PET-OMat-S (machine-learned potential) gives Ir3Zn2 (R-3m) a volume of 14.3 Å³/atom.
MACE-MPA-0 (machine-learned potential) predicts that RbCrSnSe4 (P1) has a volume of 30.2 Å³/atom.
hybrid DFT (HSE06) gives Co5Si6 (Immm) a volume of 10.9 Å³/atom.
DFT-PBEsol gives In6WO12 (R-3) (+1.6% biaxial strain in the (10-10) plane) a volume of 12.5 Å³/atom. In experiments on unstrained In6WO12 (R-3), the volume is 12.19 Å³/atom (diffraction).
TPSS gives ordered Ta0.25Nb0.75C (Pm-3m) a volume of 11.4 Å³/atom.
DFT (r2SCAN) gives Sr2TiPtO6 (I4/m) a volume of 12.2 Å³/atom.
PET-OMat-S (machine-learned potential) gives Ba3FeSn2O9 (P-3m1) (uniaxial [11-20] strain of +1.6%) a volume of 14.4 Å³/atom.
rVV10 gives W3TaS6Se2 (P3m1) a volume of 19.6 Å³/atom.
DFT (r2SCAN) gives chalcopyrite CuAlSe2 (uniaxial [001] strain of -0.5%) a volume of 21.6 Å³/atom. As measured, unstrained CuAlSe2 (I-42d) has a volume of 21.54 Å³/atom (diffraction).
r²SCAN+D4 gives C6H2B2Cl2O4 (P-1) (under 4 GPa pressure) a volume of 10.7 Å³/atom. Experimentally, C6H2B2Cl2O4 (P-1) at ambient pressure has a volume of 13.04 Å³/atom (100 K, diffraction).
SevenNet-0 (machine-learned potential) gives Hf2Co3Zn (P-3m1) a volume of 14.3 Å³/atom.
r²SCAN+rVV10 gives Rh5Cu3 (Cmmm) a volume of 12.9 Å³/atom.
GAM predicts that PtNiCu2Al6 (P3m1) has a volume of 15.0 Å³/atom.
hybrid DFT (HSE06) gives Cu2ZnSi2 (C2/m) (-2% equibiaxial strain in (001)) a volume of 14.5 Å³/atom.
DFT-PBEsol predicts that Ba2Zn7Al (P-4m2) has a volume of 21.3 Å³/atom.
DFT (r2SCAN) predicts that ZrTi2Pt2NiGe3 (P1) (P1 ordering, 56% unlike pairs) has a volume of 17.3 Å³/atom.
DFT (r2SCAN) predicts that Rh2Cu2Zn (R-3m) has a volume of 12.9 Å³/atom.
DFT-PBEsol predicts that pyrochlore Y2V2O7 (+1.5% equibiaxial strain in (111)) has a volume of 11.4 Å³/atom.
hybrid DFT (HSE06) gives BeCdZnSe3 (Imm2) a volume of 22.7 Å³/atom.
DFT (r2SCAN) predicts that Mg2CdZnS4 (Cm) (under 6 GPa pressure) has a volume of 20.7 Å³/atom.
r²SCAN+rVV10 predicts that C18H12N4 (P-1) (at 2 GPa) has a volume of 9.3 Å³/atom. Experiment gives C18H12N4 (P-1) at ambient pressure a volume of 11.19 Å³/atom (295 K, diffraction).
r²SCAN+rVV10 gives Ba2Hf13O22 (Cmce) a volume of 13.0 Å³/atom.
SOGGA gives LaNiO3 (Imma) (-1.5% equibiaxial strain in (001)) a volume of 10.7 Å³/atom. As measured, unstrained LaNiO3 (R-3c) has a volume of 11.25 Å³/atom (diffraction).
DFT (r2SCAN) predicts that ZnTaNi2 (P4/mmm) has a volume of 12.8 Å³/atom.
PET-OMAD-S (machine-learned potential) predicts that InBi2 (P6/mmm) has a volume of 29.9 Å³/atom.
DFT (r2SCAN) predicts that Sr4N2HBr (R-3m) has a volume of 22.2 Å³/atom.
DFT (r2SCAN) predicts that AgCu2Al4 (R-3m) (under 8 GPa pressure) has a volume of 13.9 Å³/atom.
DFT-PBEsol gives Zn4SSeTe2 (C2/m) a volume of 19.9 Å³/atom.
DFT (r2SCAN) gives Sc2MnCdC (P4/mmm) (remark: not the ground state; doubtful) a volume of 15.9 Å³/atom.
DFT-PBEsol predicts that Y2Cu3RhB4C2 (C222) has a volume of 11.4 Å³/atom.
PET-OMat-S (machine-learned potential) gives K2PuCl6 (P-3m1) a volume of 31.2 Å³/atom. Measurements on K2PuCl6 (C2/m) find a volume of 31.14 Å³/atom (diffraction).
SOGGA11 gives LuGeTeO6 (P312) a volume of 12.8 Å³/atom.